DFT results

Crystal & Space group & System & Theory & Result & measured \\
\hline
monoclinic C3 In2 N6 & C2/m & +1.5% [100] uniaxial strain & GW (G0W0@r²SCAN) & computed minimum direct band gap 3.189 eV & - \\
tetragonal intermetallic Sr8BaLaZn2 & I4/mmm & - & HSE06 & formation energy per atom 0.0 eV per atom & - \\
tetragonal mercury(II) telluride & P4_2/mnm & ε_biax = +0.5% in the (001) plane & PBEsol & average volume per atom 37 A^3/atom & unstrained HgTe (F-43m): volume 33.85 Å³/atom (diffraction) \\
tetragonal intermetallic V2PtGa & P4/mmm & - & r2SCAN & e-ph resistivity at room temperature (I ∥ ab) 23.20 μΩ-cm; phonon-induced electrical resistivity in the c direction at room temperature 49.50 μΩ-cm; electron-phonon coupling constant λ 0.760; electron mean free path at room temperature 3.155 nm & - \\